Calculations on KIO3 (space group P1, No. 1) with r2SCAN meta-GGA yield a hole self-trapping energy of 0.33 eV and a depth of the self-trapped hole's level of 1.87 eV. Calculations on Ca5Sb3 (space group P63/mcm, No. 193) with DFT (PBE) yield a calculated band gap of 0.00 eV. With HSE06+D3, we obtain for defect chalcopyrite CdGa2Se4 (space group I-4, No. 82) a formation energy of -0.73 eV/atom. With DFT-LDA, we obtain for ErNi2As2 (space group I4/mmm, No. 139) a volume of 14.9 Å³/atom. Calculations on a surface of HO–Si(CH2)–O–Si–CCH dimers with Quantum ESPRESSO (PBE, equivalent core) yield a O 1s shift of 0.35 eV and a Si 2p shift of the right atom of 1.51 eV. Calculations on CsBaBiF6 (space group P21/m) with r2SCAN meta-GGA yield a formation energy of -3.23 eV/atom. With r2SCAN meta-GGA, we obtain for Mg10Pd9Au2 (space group I4mm) a density of 7.89 g/cm³, an energy above competing phases of 11 meV/atom, a cohesive energy of 3.58 eV/atom and a states at Fermi level of 0.34 per eV per atom. With r²SCAN+rVV10, we obtain for ThAlSiN (space group P4/nmm, No. 129) a density of 6.65 g/cm³, a cohesive energy of 5.99 eV/atom and a states at Fermi level of 0.079 per eV per atom. With r2SCAN meta-GGA, we obtain for ZrGeP (space group P4/nmm) a density of 6.00 g/cm³, a cohesive energy of 5.17 eV/atom and a states at Fermi level of 0.301 per eV per atom. With VASP (PBEsol with hybrid band edges), we obtain for 4H-SiC, doped with 10^20.5 cm⁻³ Al, grown at 1450 °C with anion share 1 and 10^−1 bar of hydrogen, annealed at 1200 °C (remark: hydrogen from H2 or its compound with the anion, whichever gives it the lower chemical potential; in holes, at the solubility limit) a log10 of the doping limit per cm³ of 16.74. Calculations on Si: the Si(001) surface with 3 Ge and 1 Si added, structure e175e2 with our DFT code (PBEsol) yield an energy from the start of -1.74 eV. With DFT (PBE), we obtain for Ba3Al8 (space group I4/mmm) a formation energy of -0.25 eV/atom. With HSE06+D3, we obtain for NbOI2 (space group C2) a formation energy of -1.35 eV/atom. With r²SCAN+rVV10, we obtain for K3Na3Tb2Cl12 (space group Ia-3d, No. 230) (remark: 4f moments left out) a magnetic moment of 0.00 μB/atom. Calculations on Ba5Cd4Zn6O15 (space group C2/m, No. 12) with DFT-LDA yield a volume of 13.7 Å³/atom. With DFT (PBE), we obtain for SrPtGe (space group Pnma) a formation energy of -0.79 eV/atom. Calculations on the (01-12) surface of CoAuO2 (space group R-3m) with band alignment in G0W0 (on r²SCAN's bands) yield an ionisation energy by G0W0 of 5.61 eV and an electron affinity by G0W0 at the most stable face of 4.61 eV. Calculations on BaYAgTe3 (space group Cmcm) with HSE06 hybrid DFT yield a calculated band gap of 1.36 eV. With an independent-particle absorption spectrum (r²SCAN, shifted to G0W0's gap), we obtain for MgO (space group Fm-3m) (gap: G0W0, wavelength: 589, thickness: 500) a calculated height of the onset of absorption above the band gap of 0.00 eV, a refractive index at 589 nm of 1.64 and a birefringence at 589 nm of 0.000. In experiments on it, the refractive index is 1.715 (at 1529.52 nm, 296.45 K). Calculations on the (100) surface plane of Cs7Li2Si2O8 (space group P-1, No. 2) with DFT (PBE) yield a work function of 1.84 eV. With VASP (mBJ), we obtain for 1.5 µm of GeSi, doped to 1e15 cm⁻³ a breakdown voltage of 42.7 V, an electrons' drift velocity at breakdown of 0.780 10⁷ cm/s and a field at which holes ionise 10⁴ times per cm of 0.316 MV/cm. With DFT (PBEsol), we obtain for BaAg (space group Pnma, No. 62) a volume of 34.0 Å³/atom. Experiment gives it a volume of 35.86 Å³/atom (diffraction). Calculations on Ca2Pt (space group P-62m, No. 189) with r2SCAN meta-GGA yield a volume of 25.7 Å³/atom. With VASP (PBEsol) with Borisov's relation, we obtain for polycrystalline Cu containing 0.15% Zr (grain size 200 nm, Σ5(310) boundaries) an activation energy of the metal in the covered boundary of 1.60 eV, a solute left in the grains of 0.094 at%, a segregation energy of -1.75 eV and a log10 of the lifetime in hours of 6.43. Calculations on ATS-SiO2 (365 K, 8 bar) (binary CF4/N2, feed y_CF4 = 10%, p_des = 0.02 bar) with VASP (rev-vdW-DF2) yield a working capacity of 0.323 mmol/g. With r2SCAN meta-GGA, we obtain for Cu: the Cu(111) surface with 3 O added, structure c70007 an energy from the start of -0.40 eV. With r2SCAN meta-GGA, we obtain for Pd3Ag2S (space group P4132) a volume of 16.1 Å³/atom. With Quantum ESPRESSO (PBE, equivalent core), we obtain for the HO–Si(O)–O–Si–PH2 surface dimer at +0.5% strain a O 1s shift of 0.03 eV and a Si 2p shift of the right atom of 1.29 eV. With r²SCAN+rVV10, we obtain for HgCdGeS4 (space group I-4) a volume of 23.3 Å³/atom. Calculations on MgRh2Te4 (space group C2/m) with r2SCAN meta-GGA yield a volume of 24.5 Å³/atom. Calculations on BaSrFe2O6 (space group P4/mmm) with r2SCAN meta-GGA yield a formation energy of -2.24 eV/atom. With VASP (PBEsol with hybrid band edges), we obtain for 10^17.3 cm⁻³ Be-doped BP from growth at 850 °C and anion share 0.6 a log10 of the holes per cm³ of 17.20, an acceptor level of 0.0792 eV and a supersaturation of -0.291 eV.